Computed values

formula; symmetry; method; volume [Å³ per atom]; experiment
cubic ScPdAuZn; F4̄3m; r²SCAN; 16.5; -
monoclinic Na₃GaP₂O₈; C2/m; SevenNet-0+D3(BJ) (machine-learned potential); 11.1; Na3GaP2O8 (P-1): volume 12.20 Å³/atom (293 K, diffraction)
cubic AgCuAl₆; Fm3̄m; GGA-PBEsol; 15.6; -
rhombohedral HfNb₃O₆; R3̄; MACE-MPA-0 (machine-learned potential); 14.4; -